First-principles data

r²SCAN gives rhombohedral HfAl₂PbO₆ (R32, #155) an energy of formation of -2.8 eV per atom.

WC predicts that tetragonal SnP has a calculated band gap of 0.0 eV.

GGA-PBEsol predicts that trigonal SiO₂ (P3₁21, #152) (under biaxial strain of +3.6% in the (0001) plane, other dimensions fixed) has a lowest optical phonon at the zone centre (negative if imaginary) of 95.35 cm⁻¹, a mean electronic relative permittivity of 2.402, a long-wavelength refractive index (mean over directions) of 1.550 and a birefringence (extraordinary less ordinary index) of -0.002. As measured, unstrained SiO2 (quartz, P3121) has a refractive index of 1.54 (natural) and a size of the birefringence of 0.009 (approximate value). As measured, unstrained SiO2 (α-quartz, P3121) has an electronic permittivity of 2.4.

r2SCAN+D3(BJ) gives monoclinic PtTaS₄ (P2/m, #10) (pressure: 2 GPa) a longest distance from Ta to its first shell of neighbours of 2.469 Å and a change in volume of -4.647 %.

GGA-PBE gives rhombohedral AlFeBi₂O₆ (R3, #146) (-0.75% biaxial strain parallel to (0001)) a lattice constant a of 5.498 Å, a lattice constant c of 13.91 Å, a density of 8.166 g/cm³, a mean distance to the nearest neighbour of 2.002 Å, a shortest distance from O to its first shell of neighbours of 1.890 Å and a longest distance from O to its first shell of neighbours of 2.001 Å.

GFN1-xTB (tight binding) predicts that trigonal WNbSSe₃ (P3m1, #156) (under biaxial strain of +3% in the (0001) plane, other dimensions fixed) has a calculated band gap of 0.0 eV.

GGA-PBE predicts that monoclinic NiCoSi₂ (P2₁, #4) (-1% [001] uniaxial strain) has a density of states within about 0.2 eV of the Fermi level of 0.419 states/eV per atom, an energy relative to the unstrained cell of 0.783 meV/atom and a uniaxial stress, positive in tension of -2.159 GPa.

GGA-PBEsol predicts that B1 HfN has a density of states within about 0.2 eV of the Fermi level of 0.300 states/eV per atom, a mean Fermi velocity of 11.00 10⁵ m/s, a shear modulus (Hill average) of 170.3 GPa, a Young's modulus (Hill average) of 428.2 GPa, an elastic constant C12 of 112.1 GPa and an elastic constant C44 of 123.2 GPa. Measurements on it find a shear modulus of 141 GPa (isotropic average), a Young's modulus of 420 GPa (ceramic, 298 K, 5% porosity), a C12 of 119 GPa (295 K, neutron scattering) and a C44 of 150 GPa (295 K, neutron scattering).

DFT-LDA predicts that rhombohedral NbKO₃ (R3m, #160) has a volume of 12 Å³ per atom. In the lab, NbKO3 (P4mm) shows a volume of 12.98 Å³/atom (diffraction).

GGA-PBE gives hexagonal CuBa₂S₃ (P6̄, #174) (keeping the Ba₂CuSe₃ lattice) a density of states within about 0.2 eV of the Fermi level of 0.720 states/eV per atom, a spin polarisation near the Fermi level of -54.71 % and a largest spin moment on one atom of 0.347 μB.

GGA-PBE predicts that monoclinic BaSbCl (Cc, #9) (+0.5% [010] uniaxial strain) (remark: without LO-TO splitting) has a top optical phonon of 116 cm⁻¹.

revTPSS gives hexagonal ordered MgTe₀.₅Se₀.₅ (P6̄m2, #187) (remark: doubtful: it includes the strain energy of another functional's geometry) an energy of formation of -1.1 eV per atom.

GGA-PBE predicts that rhombohedral Sn₂CuAuNi₄ (R3̄m, #166) (-1.5% [112̄0] uniaxial strain) has a density of states within about 0.2 eV of the Fermi level of 0.504 states/eV per atom.

GGA-PBE predicts that a sheet of TiReS4 has a work function of 5.8 eV.

r²SCAN gives orthorhombic Ga₂Zn₃Ag₃ (Pmm2, #25) a volume of 16 Å³ per atom.

MACE-MPA-0 (machine-learned potential) predicts that cubic TiZrSrBaO₆ (F4̄3m, #216) (-1% biaxial strain parallel to (001)) has a volume of 14 Å³ per atom.

GGA-PBE predicts that rhombohedral AlGaNAs (R3m, #160) (+1% [0001] uniaxial strain) has a volume of 17 Å³ per atom.

PBEsol0 gives SnCdO2 (Cmc21) a calculated smallest direct gap of 2.795 eV.

DFT-LDA predicts that SnSi7 (Pm) (+1.5% biaxial strain in the (100) plane) has a lowest optical phonon at the zone centre (negative if imaginary) of 46.68 cm⁻¹.

MACE-MPA-0 (machine-learned potential) predicts that tetragonal Mn₂YGe₂C (P4/mmm, #123) has an elastic constant C44 of 65.01 GPa.

GGA-PBEsol predicts that orthorhombic SnZnY (Imma, #74) (keeping the YZnPb lattice) has a density of states within about 0.2 eV of the Fermi level of 0.700 states/eV per atom.

PET-MAD-S 1.6+D3(BJ) (machine-learned potential) predicts that wurtzite GaN (-0.5% [0001] uniaxial strain) has a volume of 11 Å³ per atom. Experimentally, unstrained GaN (P63mc) has a volume of 11.52 Å³/atom (diffraction).

MACE-MPA-0 (machine-learned potential) predicts that a sheet of MgI2 (-1.6% uniaxial strain in its plane, at right angles to a shortest lattice vector) has an energy relative to the unstrained cell of 1.190 meV/atom and a uniaxial stress, positive in tension of -0.470 N/m.

GGA-PBEsol gives KBe2BO3F2 (R32) (at 20 GPa) a volume of 8 Å³ per atom. In experiments on KBe2BO3F2 (R32) at ambient pressure, the volume is 11.78 Å³/atom (diffraction).

r2SCAN+D3(BJ) gives orthorhombic TiSO₅ (Pnma, #62) (+1.5% shear, axes [100] and [001]) (remark: doubtful) a hole mass (harmonic mean over directions) of 1.618 m_e.

GGA-PBEsol predicts that LiCaSn2 (F-43m) (remark: without LO-TO splitting) has a top optical phonon of 237 cm⁻¹.

r²SCAN predicts that trigonal Cu₂Ru₄Ta₃Ti₃ (P3̄m1, #164) (-2.4% biaxial strain parallel to (0001)) (remark: doubtful: the average over energy may be far from the value at the Fermi level itself, and can even change the other way) has a density of states within about 0.4 eV of the Fermi level of 0.494 states/eV per atom.

GGA-PBEsol gives ThTi2O6 (C2/m) (+1% uniaxial strain along [001]) a hole mass (harmonic mean over directions) of 1.296 m_e, an energy relative to the unstrained cell of 0.913 meV/atom and a uniaxial stress, positive in tension of 2.268 GPa.

GGA-PBE predicts that tetragonal TeMoO₆ (P4mm, #99) has a density of 4.733 g/cm³, a mean distance to the nearest neighbour of 1.862 Å, a lattice constant a of 5.370 Å and a mean distance from the Te site to its 5 nearest neighbours of 1.919 Å.

PW91 predicts that tetragonal Al₃NiGd (I4mm, #107) has a net moment of 1.4 μB per atom.

SevenNet-l3i5 (machine-learned potential) predicts that HfZr2Ti2N5 (R-3m) (-1.6% biaxial strain in the (0001) plane) has a volume of 11 Å³ per atom.

DFT-LDA predicts that trigonal ordered Zr₀.₅Ti₀.₅N (P3m1, #156) (-0.5% biaxial strain parallel to (0001)) has a density of states within about 0.4 eV of the Fermi level of 0.365 states/eV per atom, an energy relative to the unstrained cell of 0.795 meV/atom and a mean in-plane stress, positive in tension of -2.458 GPa.